Simulation summary

* Pd12SnBi3 (#123), (113) surface plane: r2SCAN specific surface energy 0.99 J m⁻²
* Ti3AgN (#63): r2SCAN net magnetic moment μ 0.00 μ_B/atom
* InB3O6 (#5): G0W0 from r2SCAN theoretical smallest vertical QP gap minus fundamental QP gap (G₀W₀ without e–h interaction) 0.38 eV
* CaZn2N2 (P-3m1): HSE06 net magnetic moment μ 0.00 μ_B/atom
* BaZr(AsO4)2 (C2/m): HSE06 mean atomic volume 16.3 Å^3/atom
* nickel trifluoride (NiF3) (#148): r2SCAN G 49 GPa, E-modulus 116 GPa
* magnesium dodecaboride (MgB12) (#225): r2SCAN theoretical minimum direct band gap 1.51 eV
* Mg2TeSe (#160): r2SCAN+rVV10 enthalpy of formation -1.21 eV per atom
* Sr2SeS (#166): derived from HSE06, and from the study of doping limits (r2SCAN+rVV10, against HSE06's band edges) energy difference between the n-type and p-type doping limits 5.08 eV
* trithiazyl trifluoride (N3S3F3) (#148): a fit to the RPA's screening (on r2SCAN's bands) inverse screening radius 1.34 Å⁻¹
* Ag2CdSiSe3S (#8): r2SCAN optical dielectric constant calculated with r2SCAN 6.84
* Sr2ZnMoO6 (#87): G0W0 with spin-orbit coupling theoretical energy gap 3.97 eV [experiment: band gap 2.7 eV (powder, diffuse reflectance)]
* Nb3B2 (#127), H_i center: PBEsol binding energy E_b of one inserted H atom 0.08 eV, V(host + one H atom) − V(host) 2.8 Å3, change in total magnetic moment of the cell on adding one H atom 0.00 μB
* FeCo4 (#87), (210) surface plane: r2SCAN specific surface energy 2.66 J m⁻²
* KGe3AsP2 (#26), (010) surface plane: r2SCAN+rVV10 valence band maximum below the vacuum level 3.53 eV
* PZT 40/60 (Pb5Zr2Ti3O15) (#25): r2SCAN D_calc 7.76 g/cc, atomisation energy per atom 5.88 eV per atom